Computed values

When orthorhombic Al₈Cu₂PtRu (C222) (-0.75% biaxial strain in the (001) plane) is calculated with DFT-r2SCAN, the theoretical band gap is 0.00 eV.

When Hf2WSiO8 (I-4m2) is calculated with DFT-PBEsol (remark: without LO-TO splitting), the highest zone-center phonon is 931 cm-1.

When Mg6CdZnSe8 (Cmmm) (-1% biaxial strain in the (100) plane) is calculated with SCAN, the theoretical smallest direct gap is 0.855 eV.

When α-MgPd₃ is calculated with DFT-PBEsol, the volume is 14.9 Å³/atom.

When rhombohedral ordered Mg₀.₈Zn₀.₂O (R-3m) is calculated with SevenNet-l3i5 (machine-learned potential), the formation energy is -2.42 eV/atom.

When Fe2CoPt3Ni2 (Pmm2) (+1.5% biaxial strain in the (001) plane) is calculated with EAM (force field), the volume is 12.2 Å³/atom.

When cubic LuCs₃Br₆ (Fm-3m) (at 1.5 GPa) is calculated with RPBE, the electron effective mass is 0.36 m_e.

When tetragonal Pt₆FeMn (P4/mmm) (+1.5% biaxial strain in the (100) plane, other dimensions held) is calculated with DFT-PBEsol, the magnetic moment is 1.09 μB/atom.

We ran DFT-PBE on In5PAs2Sb2 (Imm2) (+3% biaxial strain in the (001) plane, other dimensions held) and found that its mean distance to the nearest neighbour is 2.733 Å, its shortest distance from Sb to its first shell of neighbours is 2.878 Å and its longest distance from Sb to its first shell of neighbours is 2.918 Å.

We ran MACE-MPA-0 (machine-learned potential) on cubic Ag₆Mo (Fm-3m) (-1.5% uniaxial strain along [111], other dimensions held) and found that its energy relative to the unstrained cell is 2.013 meV/atom and its uniaxial stress, positive in tension is -2.244 GPa.

Experiment gives HfN (Fm-3m) a plasma energy of 8.01 eV (film, 295 K, Drude-Lorentz fit to published optical spectra). When delta-HfN (at 3 GPa) is calculated with DFT (LDA), the density of states within about 0.2 eV of the Fermi level is 0.288 states/eV per atom, the mean Fermi velocity is 11.40 10⁵ m/s, the Drude plasma energy (mean over directions) is 9.570 eV and the resistivity times mean free path, ρλ (mean over directions) is 6.354 10⁻¹⁶ Ω m².

Measurements on unstrained NaNbO3 (R-3) find a = 5.335, c = 15.611 Å (powder, Powder X-ray Rietveld refinement). Measurements on unstrained NaNbO3 (orthorhombic, Pbcm) find a density of 4.55 g/cm³. We ran DFT-PBE on ilmenite-type NaNbO3 (R-3) (-1% uniaxial strain along [11-20]) and found that its lattice constant a is 5.390 Å, its lattice constant c is 15.90 Å, its density is 4.112 g/cm³, its mean distance to the nearest neighbour is 1.994 Å, its shortest distance from O to its first shell of neighbours is 1.894 Å and its longest distance from O to its first shell of neighbours is 1.900 Å.

When cubic Mn₂ZnS₄ (Fd-3m) is calculated with revPBE, the magnetic moment is 0.57 μB/atom.

As measured, AlP (phase not stated) has a band gap of 2.45 eV (approximate). When wurtzite AlP is calculated with HSE06@PBE, the theoretical band gap is 2.69 eV.

Experimentally, unstrained CuLaOSe (P4/nmm) has a band gap of 2.8 eV (powder, diffuse reflectance absorption edge). When tetragonal CuLaOSe (P4/nmm) (-1% biaxial strain in the (110) plane) is calculated with r2SCAN+D3(BJ), the theoretical band gap is 1.83 eV.

We ran PBEsol+D3(BJ) on alpha-MgCl₂ (R-3m) (+2% biaxial strain in the (0001) plane) and found that its energy relative to the unstrained cell is 3.681 meV/atom and its mean in-plane stress, positive in tension is 1.643 GPa.

When SiC (phase not stated) is measured, the shear modulus is 168 GPa (298 K). When SiC (α, P63mc) is measured, the Young's modulus is 420 GPa (ceramic, pressureless sintered, about 96-99% dense, with sintering additives). We ran PET-OMAD-S (machine-learned potential) on wurtzite SiC (started as wurtzite) and found that its shear modulus (Hill average) is 186.2 GPa, its Young's modulus (Hill average) is 432.3 GPa, its elastic constant C11 is 490.2 GPa, its elastic constant C12 is 112.8 GPa, its elastic constant C13 is 39.13 GPa and its elastic constant C33 is 551.2 GPa.

When rhombohedral Al₅NP₄ (R3m) is calculated with MACE-MPA-0 (machine-learned potential), the formation energy is -0.62 eV/atom.

When trigonal HgCdBeSe₃ (P3m1) is calculated with DFT-HSE06, the theoretical smallest direct gap is 1.163 eV.

In experiments on BN (hexagonal, P63/mmc), the band gap is 6.0 eV (direct). When w-BN (P6₃mc) is calculated with GW (G₀W₀@PBE), the theoretical band gap is 6.89 eV.

We ran PBE+U on monoclinic MnCrCd₂F₁₀ (P2₁/c) and found that its volume is 14.8 Å³/atom.

We ran PET-OMat-S (machine-learned potential) on trigonal Sn₈Cu₃Au₅ (P-3m1) (remark: without LO-TO splitting) and found that its highest zone-center phonon is 202 cm-1.

We ran r2SCAN+D3(BJ) on monoclinic PtTiSe₄ (P2/m) and found that its formation energy is -0.80 eV/atom.

We ran DFT-PBEsol on monoclinic Ni₅PtGe₂Si₄ (Pm) (-1.5% biaxial strain in the (010) plane) and found that its density of states within about 0.4 eV of the Fermi level is 0.279 states/eV per atom and its mean in-plane stress, positive in tension is -3.474 GPa.

We ran DFT-PBE on tetragonal Sn₂LaKO₆ (P4/mmm) (+2% biaxial strain in the (110) plane) and found that its strain normal to the (110) plane is -1.351 %.

When monoclinic ordered Co₂Hf₀.₅Zr₀.₅Si₂ (C2/m) (+3% uniaxial strain along [100], other dimensions held) is calculated with DFT-PBEsol, the density of states within about 0.2 eV of the Fermi level is 0.522 states/eV per atom, the energy relative to the unstrained cell is 12.29 meV/atom and the uniaxial stress, positive in tension is 9.851 GPa.

When trigonal In₂GaP₂Bi (P3m1) is calculated with r2SCAN+D3(BJ), the theoretical band gap is 0.00 eV.

When hexagonal Lu (P6₃/mmc) (at 6 GPa) is calculated with DFT-PBE (remark: doubtful), the mean Fermi velocity is 3.152 10⁵ m/s.

When triclinic WFe₃O₆ (P-1) is calculated with PBE+U, the formation energy is -1.81 eV/atom.

When orthorhombic Sn₂ZrSiO₈ (Cmm2) is calculated with MACE-MPA-0 (machine-learned potential), the bulk modulus is 195 GPa.

As measured, RuSi (phase not stated) has a formation enthalpy of -84.5 kJ/mol (298 K). We ran PET-OMAD-S (machine-learned potential) on cubic RuSi (Fm-3m) and found that its formation energy is -0.03 eV/atom.

Measurements on HfO2 (P21/c) find a volume of 11.53 Å³/atom (diffraction). We ran DFT-PBEsol on t-HfO₂ and found that its volume is 10.9 Å³/atom.